Computed values

Sn3Se4(0 0 1) surface [C2/m, monoclinic], t_film = 6.2 Å / HSE06 / theoretical smallest direct gap: 1.722 eV
ZnBe2Se3(0 1 0) surface [Cc, monoclinic], t_film = 16.9 Å / HSEsol / theoretical smallest direct gap: 3.616 eV
ordered GaAs0.5Sb0.5(1 0 0) surface [P21, monoclinic], t_film = 3.8 Å / r2SCAN / theoretical smallest direct gap: 1.104 eV; vs expt.: bulk GaAs0.5Sb0.5 (alloy, F-43m): band gap 0.81 eV
HfSnSe2Te2 [C2/m], (010) surface, 7.7 Å film / HSE06 / theoretical smallest direct gap: 0.279 eV
calcium hydride iodide [P4/nmm, tetragonal], 2D slab, 1L / LDA / theoretical smallest direct gap: 3.836 eV
KScSe2 [R-3m], (11-20) surface, 9.9 Å film / r²SCAN+rVV10 / theoretical smallest direct gap: 1.645 eV
ordered In0.25Ga0.75N(1 0 0) surface [I-42m, tetragonal], t_film = 11.6 Å / HISS / theoretical smallest direct gap: 1.939 eV; vs expt.: In0.25Ga0.75N (alloy, P63mc): band gap 2.55 eV (film, 105 nm, 295 K, optical transmission)
AgTaO3 [P4/mbm], (101) surface, 9.6 Å film / HSEsol / theoretical smallest direct gap: 3.513 eV
ordered RbCl0.8I0.2(0 1 0) surface [C2/m, monoclinic], t_film = 9.4 Å / PBEsol / theoretical smallest direct gap: 3.756 eV
CuAg2PS4 [I-4, tetragonal] / r2SCAN / theoretical smallest direct gap: 1.647 eV
barium calcium tungstate(1 1 0) surface [Fm-3m, cubic], t_film = 5.9 Å / PBEsol / theoretical smallest direct gap: 2.816 eV; vs expt.: bulk Ba2CaWO6 (I4/m): band gap 3.6 eV (powder, diffuse reflectance)
Ga2InN2As(11-20) surface [P3m1, trigonal], t_film = 7.1 Å / HSE06 / theoretical smallest direct gap: 1.194 eV
In3Al2P2As3 [Imm2], (100) surface, 4.1 Å film / HISS / theoretical smallest direct gap: 2.751 eV
Cd4SSe2Te(1 0 0) surface [I-42m, tetragonal], t_film = 9.2 Å / HISS (remark: doubtful: the cell's symmetry or starting geometry may have kept it from a lower structure) / theoretical smallest direct gap: 1.313 eV
ordered AlP0.2Sb0.8 [I-4, tetragonal] / HSE06 / theoretical smallest direct gap: 2.135 eV / hole effective mass (harmonic mean over directions): 0.258 m0
O3-sodium cobalt oxide [R-3m, rhombohedral] / HSE06 / theoretical smallest direct gap: 4.220 eV
NaGeP [P63mc], (11-20) surface, 9.0 Å film / r2SCAN / theoretical smallest direct gap: 0.437 eV
Ga2SiS [I-42d], (110) surface, 7.8 Å film / HSE06 / theoretical smallest direct gap: 1.840 eV
In5PAsSb3(0 1 0) surface [Imm2, orthorhombic], t_film = 6.7 Å / r2SCAN / theoretical smallest direct gap: 0.675 eV
Ag2TeO3 [P21/c], (001) surface, 3.6 Å film / HSE06 / theoretical smallest direct gap: 3.602 eV
Ga4InAs2Sb3 [I-4m2, tetragonal] / r²SCAN+rVV10 / theoretical smallest direct gap: 0.162 eV
ZrCu2S3 [P21/m, monoclinic], 2D slab, N = 3 layers / HSE06+D3 / theoretical smallest direct gap: 1.557 eV
CdZn4Se4Te [Imm2] / HSEsol / theoretical smallest direct gap: 1.496 eV
BiLuO4 [P2/c, monoclinic] / r2SCAN / theoretical smallest direct gap: 1.026 eV